| compound | symmetry | case | method | remark | result | measured |
|---|---|---|---|---|---|---|
| Ni | Fm-3m | - | PET-OMat-S (machine-learned potential) | - | G_VRH 93.11 GPa; VRH Young's modulus 242.9 GPa; elastic stiffness coefficient c11 283.6 GPa; elastic stiffness coefficient c12 168.2 GPa; elastic stiffness coefficient c44 128.3 GPa; νH 0.304 | shear modulus = 78 GPa (fcc), Young's modulus = 205 GPa (fcc, polycrystal), C11 = 245 GPa (fcc), C12 = 151 GPa, C44 = 124.2 GPa (single crystal, 300 K), Poisson's ratio = 0.31 (fcc, 298 K) |
| HfOSe | F-43m, No. 216 | - | rSCAN | - | formation enthalpy -1.63 eV/atom | - |
| Al4SeS3 | Pm, No. 6 | - | PBE+SOC | doubtful: it includes the strain energy of another functional's geometry | formation enthalpy -0.81 eV/atom | - |
| Hg2SSe | P-4m2, No. 115 | ε_biax = +0.5% in the (001) plane | DFT (PBE) | - | lattice strain perpendicular to the (001) planes -0.742 % | - |
| Ba2MnNiO6 | P4/mmm | - | MACE-MPA-0 (machine-learned potential) | - | G_VRH 66.89 GPa; VRH Young's modulus 163.4 GPa; elastic stiffness coefficient c11 181.3 GPa; elastic stiffness coefficient c12 51.43 GPa; elastic stiffness coefficient c13 61.64 GPa; elastic stiffness coefficient c33 168.9 GPa | - |
| LaAgAl3 | I4mm, No. 107 | - | PET-MAD-S 1.6 (machine-learned potential) | - | volume 20.9 Å^3/atom | - |
| GeSSe | P3m1 | - | PBE+D3(BJ) | - | volume 20.8 Å^3/atom | - |
| β-Si3N4 | - | initialized in the P63/m phase | PW91 | - | computed direct band gap 4.533 eV | Si3N4 (γ, spinel, Fd-3m): band gap = 5.05 eV (direct) |
| In5GaS6 | - | sheet | HSE06@PBE | doubtful | ionization potential 6.95 eV | - |
| ZnS | P63/mmc, No. 194 | initialized in the P63/mmc phase | DFT-LDA | - | computed direct band gap 1.427 eV | ZnS (zinc blende, F-43m): band gap = 3.68 eV (direct, bulk) |
| CuCo7 | P4/mmm, No. 123 | ε_biax = -1% in the (001) plane | DFT (PBE) | - | computed bandgap energy 0.00 eV | - |
| Ba2YTaF12 | C222, No. 21 | +2% [010] uniaxial strain, lateral dimensions fixed | DFT (PBEsol) | - | strain energy per atom 1.389 meV/atom; uniaxial stress (+ tensile, − compressive) 2.151 GPa | - |
| VNb2CN2 | I4mm, No. 107 | - | DFT (PBE) | - | formation enthalpy -0.84 eV/atom | - |
| beta-SiC | - | ε_biax = -2% in the (111) plane | GFN1-xTB (tight binding) | - | strain energy per atom 14.36 meV/atom; average in-plane stress (σxx + σyy)/2 (tensile > 0) -10.52 GPa | - |
| Pt3PdSi2 | Amm2, No. 38 | - | MACE-MPA-0 (machine-learned potential) | without LO-TO splitting | highest Γ-point phonon frequency 383 cm⁻¹ | - |
| Sn3SiO8 | Cmmm, No. 65 | under an applied pressure of 5 GPa | AM05 | - | computed direct band gap 1.300 eV | - |